CdCaAsBr (#187), (112̄0) face, 7.2 Å slab by HSE06 -> calculated lowest direct bandgap 2.539 eV
HfVO4 (Cmmm), (010) surface, 6.6 Å film by PBEsol -> near-Fermi-level density of states (DOS, window half-width ≈ 0.2 eV) 0.302 states/eV per atom, spin polarization around the Fermi energy 100 %, largest local spin magnetic moment μ_spin 1.054 μ_B
AlGa7Te2Se2S4, sheet by r2SCAN (remark: doubtful) -> ionization potential 5.6 eV
BiSbTe₃, isolated sheet by SCAN -> E_vac − E_CBM 4.5 eV
ordered Hf₀.₇₅Zr₀.₂₅O₂ (#121), neutral vacancy on the Hf sublattice (V_Hf) (site 2 of 2), supercell of 48 atoms by r2SCAN -> cell spin magnetic moment 4 μ_B, largest local spin magnetic moment μ_spin 0.748 μ_B
antimony selenide iodide (#62) by RPBE+D3(BJ) -> calculated max. energy gap near EF 1.335 eV, calculated electronic gap between occupied and empty levels 1.335 eV; vs expt.: band gap 1.7 eV (single crystal, indirect)
MoP (P63/mmc), S substituting for P, 25% S by PBEsol -> near-Fermi-level density of states (DOS, window half-width ≈ 0.4 eV) 0.437 states/eV per atom
GaInAlPSb₂ (#20) by vdW-DF-cx -> atomic volume 28 Å3/atom
Sn2SiGeSe6S2, sheet by PBEsol+D3(BJ) -> calculated bandgap 0.4 eV
ordered In₀.₇₅Ga₀.₂₅Se₀.₇₅S₀.₂₅ (#8), isolated sheet, 1 layer thick by r2SCAN+D4 (remark: doubtful: it includes the strain energy of another functional's geometry) -> ΔHf -0.6 eV per atom
ordered K₀.₅Na₀.₅H, (110) slab, approx. thickness: 10 Å, orientation: {100} (parent cubic basis) by HSE06@PBE -> calculated bandgap 3.8 eV
rhombohedral silver antimony ditelluride, (112̄0) face, 4.4 Å slab by revPBE+D3(BJ) -> γ_surf 0.7 J/m²
cotunnite-type barium difluoride, (001) face, 8.0 Å slab by PBE -> E_vac − E_CBM 1.1 eV
titanium(III) nitride, (110) face, 6.0 Å slab by PBEsol -> workfunction 3.4 eV; vs expt.: TiN (Fm-3m): work function 4.7 eV
rutile molybdenum(IV) oxide, (100) face, 11.7 Å slab by AM05 -> net spin moment 0.5 μB per atom
Mo₅Ta₃ (#229) by MACE-MPA-0 (machine-learned potential) -> arithmetic mean of the Voigt and Reuss shear moduli 92.26 GPa, isotropic Young's modulus in the Voigt–Reuss–Hill (VRH) scheme 249.8 GPa, C11 494.6 GPa, C12 180.7 GPa, C44 63.66 GPa, ω_max(Γ) of the simulation cell 227.2 cm^-1
BiSn, (001) slab, around 10 angstroms thick, outermost tin swapped out for gallium by PBE+D3(BJ) -> workfunction 4.1 eV
As4S3Se3 (Cm) by PET-MAD-S 1.6+D3(BJ) (machine-learned potential) -> atomic volume 23 Å3/atom
ordered Mg₀.₅Zn₀.₅F₂ (#65), In replacing Zn (In_Zn), 1 out of 4 by mBJ (remark: doubtful) -> cell spin magnetic moment 1 μ_B
FeB-type titanium monosilicide (#62), Hf replacing Ti (Hf_Ti), dopant: Hf, 12.5% by PBE -> near-Fermi-level density of states (DOS, window half-width ≈ 0.4 eV) 0.387 states/eV per atom
TiGeO₄ (#31), (100) face, 8.7 Å slab by PBEsol -> E_vac − E_CBM 4.3 eV
W₃Ta (#65) by rev-vdW-DF2 -> near-Fermi-level density of states (DOS, window half-width ≈ 0.2 eV) 0.372 states/eV per atom, mean Fermi speed 7.542 10⁵ m/s
Al2O3 (Pbcn) by MACE-MPA-0+D3(BJ) (machine-learned potential) -> atomic volume 8 Å3/atom; vs expt.: Al2O3 (R-3c): volume 8.47 Å³/atom (diffraction)
HfTi2Si3C6 (Cm) by PBE -> calculated bandgap 1.2 eV